Simulation summary

[PBEsol] Si3C4 [C2/m], +4.5% shear strain between [100] and [010]: effective mass of electrons = 0.37 mₑ
[SCAN] CaMnCl6 [R-3] (remark: doubtful: it includes the strain energy of another functional's geometry): formation enthalpy = -1.71 eV per atom
[PBEsol] MoTa [C2/m]: K_0 = 245 GPa
[rev-vdW-DF2] sulphur dioxide [Aea2]: unit-cell parameter a = 5.936 Å, b = 5.786 Å, unit-cell edge length c = 6.033 Å, density = 2.053 g/cm³, ⟨d_NN⟩ = 1.453 Å [expt.: a = 6.07, b = 5.94, c = 6.14 Å (143 K, diffraction, on the paper's own axes); SO2 (phase not stated): density = 1.9 g/cm³]
[HSE06] O3-NaScO2 [R-3m], +6.75% shear strain between [0001] and [1-100]: theoretical minimum direct band gap = 6.553 eV, E(ε) − E(0) = 9.069 meV atom⁻¹, shear component of the stress tensor = 3.783 GPa
[PBEsol] Mn8Co10NiPd [I4/mmm]: theoretical E_gap = 0.00 eV
[r2SCAN] Zn2TlI5 [C2] (remark: doubtful): hole effective mass (harmonic mean over directions) = 1.082 mₑ
[AM05+SOC] Ga2NiCo2AuFe2 [P-4m2]: magnetic moment = 0.97 Bohr magnetons per atom
[HSE06] LiNbO3-type zinc metastannate, [1-100] axis strained uniaxially by +3.6%: unit-cell parameter a = 5.400 Å, unit-cell edge length c = 13.91 Å, density = 6.751 g/cm³, ⟨d_NN⟩ = 2.016 Å, shortest center-to-vertex distance in the Sn coordination polyhedron = 2.026 Å, longest Sn–X distance (X = first-shell neighbor) = 2.135 Å [expt.: unstrained ZnSnO3 (R3c): a = 5.262, c = 14.003 Å (powder)]
[r2SCAN] Ag8Ti [I4/mmm]: formation enthalpy = 0.08 eV per atom
[r2SCAN] Ag3Ni4W [I4/mmm], same cell size and shape as WPt4Ag3: density of states within about 0.2 eV of the Fermi energy = 0.582 states/eV per atom, C11 = 102.3 GPa, C12 = 30.68 GPa, C13 = 7.27 GPa, C33 = -39.85 GPa, C44 = 31.97 GPa
[PET-OMat-S (machine-learned potential)] CsPbBr3 [Cmcm]: cell volume per atom = 40.7 Å^3/atom [expt.: CsPbBr3 (Pnma): volume = 39.66 Å³/atom (293 K, diffraction)]